Computed values

tetragonal RbCl2F (P4/mmm, No. 123) by r2SCAN => volume per atom 27.0 Å³ per atom
rhombohedral PbSnTe2 (R3m, No. 160), -1.2% axial strain in the [1-100] direction by HSE06 => volume per atom 34.8 Å³ per atom
FeB-type hafnium monosilicide (Pnma, No. 62) by PET-MAD-S 1.6 (machine-learned potential) => volume per atom 16.9 Å³ per atom; vs observed: volume 16.97 Å³/atom (diffraction)
rhombohedral B6C (R-3m, No. 166) by PBEsol => volume per atom 7.7 Å³ per atom; vs observed: B6C (Cmcm): volume 8.21 Å³/atom (diffraction)
tetragonal AgHg2AlTe4 (I-42m, No. 121) by PBEsol => volume per atom 32.1 Å³ per atom
orthorhombic CuInSSe (I212121, No. 24) by B3PW91 => volume per atom 23.3 Å³ per atom
Cu5Sn (C2) by r2SCAN => volume per atom 13.1 Å³ per atom
MAX-phase niobium gallium carbide by HSE06 => volume per atom 14.3 Å³ per atom
hexagonal Sc3RhAl3Si2 (P-62m, No. 189) by vdW-DF2 => volume per atom 17.8 Å³ per atom
monoclinic ScFePt2 (C2/m, No. 12) by r2SCAN => volume per atom 15.3 Å³ per atom
NbIr3 (Pm-3m), +0.75% biaxial strain in the (001) plane by r2SCAN => volume per atom 15.0 Å³ per atom; vs observed: unstrained NbIr3 (Pm-3m): volume 14.72 Å³/atom (diffraction)
tetragonal FeIr4 (I4/m, No. 87) by SOGGA (remark: not the ground state) => volume per atom 13.4 Å³ per atom
tetragonal PtNi4 (I4/m, No. 87) by HSE06 (remark: doubtful: it relaxed to a cell whose proportions differ from the given one's by over 8%) => volume per atom 12.4 Å³ per atom
rhombohedral Nb3V3Ir2 (R32, No. 155) by PET-MAD-S 1.6 (machine-learned potential) => volume per atom 15.4 Å³ per atom
hexagonal SrTl2P2 (P63/mmc, No. 194) by PET-OMAD-S (machine-learned potential) => volume per atom 27.2 Å³ per atom
trigonal Sc6O (P-31m, No. 162), -4.5% axial strain in the [0001] direction by optB88-vdW => volume per atom 20.0 Å³ per atom
tetragonal MgCdGe2P4 (I-4, No. 82) by MS0 => volume per atom 22.2 Å³ per atom
orthorhombic MgYScPt2 (F222, No. 22) by r2SCAN+SOC => volume per atom 20.7 Å³ per atom
Mg4Te3O (P-43m) by PBEsol => volume per atom 26.0 Å³ per atom
2H-tungsten(IV) selenide, +0.5% axial strain in the [11-20] direction by MACE-MPA-0+D3(BJ) (machine-learned potential) => volume per atom 20.7 Å³ per atom; vs observed: unstrained WSe2 (P63/mmc): volume 20.26 Å³/atom (diffraction)
orthorhombic Al5Si (Cmmm, No. 65) by PET-MAD-S 1.6 (machine-learned potential) => volume per atom 15.6 Å³ per atom
monoclinic Sr2WO5 (C2/c, No. 15), (001) in-plane biaxial strain of +2.4% by GAM => volume per atom 16.0 Å³ per atom
Hf2N2O (I4/mmm) by WC => volume per atom 17.1 Å³ per atom
tetragonal Ti2MoPd (P4/mmm, No. 123) by HSE06 => volume per atom 15.6 Å³ per atom